crystal & symmetry & system & lab value & method & remark & result \\
\hline
wurtzite aluminium nitride & P6$_{3}$mc & uniaxial strain ∥ [0001]: -0.5% & unstrained AlN (2H, P63mc): band gap = 6.2 eV (300 K) & revTPSS & - & calculated lowest direct bandgap 4.101 eV \\
tetragonal Sc$_{2}$MnAgC & P4/mmm & uniaxial strain ∥ [001]: +1% & - & PBEsol & - & magnetization M 0.0 μ_B/atom \\
monoclinic ordered Sc$_{0.25}$Ga$_{0.25}$Al$_{0.5}$N & Pm & - & - & HSE06 & - & calculated bandgap energy 4.3 eV \\
trigonal In$_{5}$GaP$_{6}$ & P31m & - & - & r2SCAN & - & directional harmonic mean hole mass ⟨1/m$_{h}$*⟩⁻¹ 0.220 mₑ \\
trigonal SrSn$_{2}$Te$_{3}$ & P$\bar{3}$m1 & - & - & MS0 & - & directional harmonic mean hole mass ⟨1/m$_{h}$*⟩⁻¹ 0.169 mₑ \\
tetragonal Zn$_{3}$S$_{2}$Se & P$\bar{4}$m2 & - & - & r2SCAN & - & V/N 21 A^3/atom \\
sulvanite Cu3NbTe4 & P-43m & - & - & r²SCAN50 & - & calculated bandgap energy 3.7 eV \\
BaMoO6P & P312 & - & - & HSE06 & not the ground state & maximum spin magnetic moment on a single atom 0.618 μ_B \\
delafossite silver aluminum oxide & R$\bar{3}$m & (10$\bar{1}$0) in-plane biaxial strain of -1.5% & unstrained AgAlO2 (P63/mmc): volume = 11.09 Å³/atom (diffraction) & PET-MAD-S 1.6 (machine-learned potential) & - & V/N 11 A^3/atom \\
tetragonal Co$_{3}$ZnAl$_{2}$ & P4/mmm & - & - & r2SCAN & - & calculated bandgap energy 0.0 eV \\
tetragonal YTa$_{2}$Ge$_{2}$ & I4/mmm & - & - & PBEsol & - & ρλ along the c-axis 30.83 10⁻¹⁶ Ω m² \\
tetragonal Ti$_{2}$Ru$_{3}$RhAl$_{2}$ & P4/mmm & - & - & HSE06 & - & calculated bandgap energy 0.0 eV \\
AlRh & I41/amd & - & - & SCAN & - & electronic density of states near the Fermi level (within about 0.2 eV) 0.796 states/eV per atom; ⟨v$_{F}$⟩ 4.161 10⁵ m/s \\
tetragonal LuScAs$_{2}$O$_{8}$ & I$\bar{4}$m2 & - & - & r2SCAN & - & V/N 12 A^3/atom \\
tetragonal YCu$_{2}$GeSi & I4mm & - & - & LDA & doubtful: it includes the strain energy of another functional's geometry & ΔH$_{f}$ -0.6 eV per atom \\
tetragonal Nb$_{5}$Fe & P4/mmm & (001) in-plane biaxial strain of -0.8% & - & r2SCAN & - & strain perpendicular to the (001) plane 0.838 % \\